Ca3BaN2F2 [P2/c, #13] | hybrid DFT (HSE06) | calculated Eg^dir: 3.04 eV | calculated E_gap with SO coupling: 2.89 eV | mass density: 3.88 g cm⁻³ | decomposition energy (negative if stable): 37 meV atom⁻¹
BaNb2O6 [C2/m] | r2SCANh | calculated Eg^dir: 4.96 eV | mass density: 4.96 g cm⁻³ | decomposition energy (negative if stable): 36 meV atom⁻¹ [expt.: BaNb2O6 (phase not stated): density = 5.44 g/cm³; BaNb2O6 (C2221): band gap = 3.77 eV (powder, diffuse reflectance)]
V2PbO7 [Pa-3, #205] | hybrid DFT (HSE06) | calculated Eg^dir: 3.34 eV
MoZn3N4 [Pmn21, #31] | hybrid DFT (HSE06) | calculated Eg^dir: 3.56 eV | calculated E_gap with SO coupling: 3.28 eV
NbAlBa2O6 [R-3m, #166] | hybrid DFT (HSE06) | calculated Eg^dir: 4.22 eV | calculated E_gap with SO coupling: 4.22 eV
InRbSbTe [P-1, #2] | r2SCAN+rVV10 | calculated Eg^dir: 1.07 eV
InCsAs [Immm, #71] | hybrid DFT (HSE06) | calculated Eg^dir: 1.15 eV
Be2Si2C3 [P-4m2, #115] | SCAN | calculated Eg^dir: 1.24 eV